DFT results

* SrTaSbO6 [F-43m]: LAK volume 13.7 Å³/atom
* trigonal Cu2AlGaO4 (copper aluminum gallium oxide) [P-3m1, No. 164]: PBEsol density 5.755 g/cm³, mean distance to the nearest neighbour 1.871 Å, lattice constant a 2.907 Å, lattice constant c 11.35 Å, mean distance from the Al site to its 6 nearest neighbours 1.927 Å
* MgTiCo6C2 [P4/mmm], -1% uniaxial strain along [100]: PBEsol (remark: doubtful: the average over energy may be far from the value at the Fermi level itself, and can even change the other way) density of states within about 0.2 eV of the Fermi level 0.442 states/eV per atom
* rhombohedral ordered W0.5Mo0.5 [R3, No. 146], -0.5% uniaxial strain along [1-100]: PET-OMat-S (machine-learned potential) energy relative to the unstrained cell 0.259 meV/atom, uniaxial stress, positive in tension -1.118 GPa
* orthorhombic ordered Sn0.5Si0.5O2 [Cmmm, No. 65], +0.8% uniaxial strain along [100]: PBE+D3 computed band gap 1.47 eV
* monoclinic In2GaAlN4 (indium gallium aluminum nitride) [Pm, No. 6], -2% uniaxial strain along [001]: PBEsol lattice constant a 5.493 Å, lattice constant b 3.356 Å, lattice constant c 5.653 Å, density 6.093 g/cm³, mean distance to the nearest neighbour 1.960 Å, shortest distance from Ga to its first shell of neighbours 1.919 Å
* tetragonal Zn6S5Se [P-4m2, No. 115], +4.5% uniaxial strain along [110], other dimensions held: r2SCAN (remark: doubtful: it includes the strain energy of another functional's geometry) energy relative to the unstrained cell 5.378 meV/atom
* inverse perovskite Sm3InN: PET-OMat-S (machine-learned potential) volume 24.3 Å³/atom; vs experimental value: volume 23.64 Å³/atom (diffraction)